Computed values

| compound | symmetry | case | functional | result | experiment |
|---|---|---|---|---|---|
| LaCu4Ga6 | P-6m2 | Pb substituting for Ga (12-fold site), 1 in 18 | optB88-vdW | density of states within about 0.4 eV of the Fermi energy 0.333 states/eV per atom | - |
| Au3Ca3Mg2 | P63/mcm | - | PBEsol | density of states within about 0.4 eV of the Fermi energy 0.544 states/eV per atom | - |
| MgO4V2 | I41/amd | - | HSE06 | density of states within about 0.4 eV of the Fermi energy 0.000 states/eV per atom; largest local spin magnetic moment μ_spin 1.636 μ_B | ordered moment = 0.7 μB (for V, neutron diffraction) |
| InSn3Se4 | P4/mmm | neutral Se vacancy (next to 6 Sn), 32-atom cell | r2SCAN | density of states within about 0.4 eV of the Fermi energy 0.230 states/eV per atom | - |
| Mo2S7SeV2 | P3m1 | point defect Sc_Mo (site 1 of 2), substituted fraction x = 1/6 | rVV10 | density of states within about 0.4 eV of the Fermi energy 0.366 states/eV per atom; spin polarization near the Fermi level -24.58 %; total spin moment ms of the cell 5.139 μ_B; largest local spin magnetic moment μ_spin 0.810 μ_B | - |
| Mo2RhNi | P4/mmm | - | PBEsol | density of states within about 0.4 eV of the Fermi energy 0.893 states/eV per atom | - |
| AgAu4Mg2Zn | P4/mmm | - | HSE06 | density of states within about 0.4 eV of the Fermi energy 0.235 states/eV per atom | - |
| Cd4FeOSe4 | I-4 | neutral point defect H_i, cell size N_atoms = 30 | MS-B86bl | density of states within about 0.4 eV of the Fermi energy 0.183 states/eV per atom; spin polarization near the Fermi level -90.61 %; total spin moment ms of the cell 11.08 μ_B; largest local spin magnetic moment μ_spin 3.271 μ_B | - |
| MnGa4 | R-3m | Cu substituting for Mn, 1 in 6 | r2SCAN | density of states within about 0.4 eV of the Fermi energy 0.353 states/eV per atom; spin polarization near the Fermi level 15.19 %; total spin moment ms of the cell 3.478 μ_B; largest local spin magnetic moment μ_spin 2.327 μ_B | - |
| MgLa14Bi | P4/mmm | - | rMS-RPBEl | density of states within about 0.4 eV of the Fermi energy 1.384 states/eV per atom | - |
| CoTi3 | Cmcm | neutral point defect V_Ti (14-fold site), cell size N_atoms = 24 | PBEsol | density of states within about 0.4 eV of the Fermi energy 1.320 states/eV per atom | - |
| Pt2SiSr | P6222 | - | MS0 | density of states within about 0.4 eV of the Fermi energy 0.363 states/eV per atom | - |
| InLa2Pd2 | P4/mbm | - | MN15-L | density of states within about 0.4 eV of the Fermi energy 0.682 states/eV per atom | - |
| AlFeMnMo | P4mm | point defect Cu_Mn, substituted fraction x = 1/8 | r2SCAN+rVV10 | density of states within about 0.4 eV of the Fermi energy 0.512 states/eV per atom | - |
| L12 CrPt3 | Pm-3m | point defect Ge_Cr, substituted fraction x = 1/8 | r2SCAN | density of states within about 0.4 eV of the Fermi energy 1.056 states/eV per atom; spin polarization near the Fermi level 48.01 %; total spin moment ms of the cell 21.98 μ_B; largest local spin magnetic moment μ_spin 3.225 μ_B | - |
| Cu2La3Ni7 | C2/m | - | r2SCAN | density of states within about 0.4 eV of the Fermi energy 0.639 states/eV per atom | - |